First-principles data

| Formula | Space group | System | Functional | Remark | Result | experimental value |
|---|---|---|---|---|---|---|
| ordered Cs0.5Rb1.5PI5 | Pmm2 | - | PET-MAD-S 1.6 (machine-learned potential) | without LO-TO splitting | highest-frequency Γ mode without LO–TO splitting 328 cm^-1 | - |
| ScSi2 | Cmcm | - | r2SCAN meta-GGA | - | volume per atom 17 Å³/atom | ScSi2 (P6/mmm): volume 15.02 Å³/atom (diffraction) |
| C2CdNiO6 | R-3 | - | HISS | - | magnetic moment 0.2 μB/atom | - |
| CrC2 | P6/mmm | - | OFR2 | not the ground state | magnetic moment 0.8 μB/atom | - |
| In2Te3 | Fddd | - | r2SCAN meta-GGA | doubtful: it includes the strain energy of another functional's geometry | E_form -0.3 eV per atom | In2Te3 (F-43m): formation enthalpy -191.7 kJ/mol |
| CuSSbSi | R3m | - | MACE-MPA-0+D3(BJ) (machine-learned potential) | - | G_VRH 25.04 GPa; VRH Young's modulus 66.32 GPa; C11 102.0 GPa; C12 49.05 GPa; C13 32.89 GPa; C33 133.7 GPa | - |
| Co3Ni4 | R3 | +3% shear deformation between [1-100] and [0001] | WC | - | N(E) within ~0.2 eV of EF 1.118 states/eV per atom; spin polarization near the Fermi level -71.72 %; largest local spin magnetic moment μ_spin 1.645 μ_B | - |
| La2CrRu3P4 | P-4m2 | - | MACE-MPA-0 (machine-learned potential) | - | volume per atom 17 Å³/atom | - |
| PTa | I4_1md | - | SCAN+rVV10 | - | volume per atom 15 Å³/atom | - |
| S5V2 | P2_1/m | - | r2SCAN+D3(BJ) | - | volume per atom 20 Å³/atom | - |
| MnPt9Ta2 | P4/mmm | - | HISS | - | volume per atom 15 Å³/atom | - |
| ordered In0.5Al0.5BSb2 | I-42m | - | LAK | - | calculated electronic band gap 0.0 eV | - |
| O4SiTi | I-4m2 | - | MACE-MPA-0 (machine-learned potential) | - | C44 101.4 GPa; Poisson's ratio (Voigt–Reuss–Hill average) 0.314; longitudinal sound speed in the polycrystalline material 9.302 km/s; transverse sound velocity vt of the polycrystalline aggregate 4.842 km/s; Debye temperature from elastic constants 740.6 K | - |
| Ga4Sb2SnTe | Fmm2 | ε_biax = +1.6% in the (001) plane | Hartree-Fock | - | volume per atom 32 Å³/atom | - |
| HfFe4Zr | F-43m | +1% uniaxial strain along [001] | DFT (PBEsol) | - | D_calc 9.969 g/cm³; mean nearest-neighbour distance 2.566 Å; min. Hf–1NN distance 2.851 Å; longest Hf–X distance (X = first-shell neighbor) 2.988 Å; mean transverse strain ε_trans -0.344 % | - |
| As4GeIn2Zn | I-42m | - | DFT (PBEsol) | - | E_form -0.1 eV per atom | - |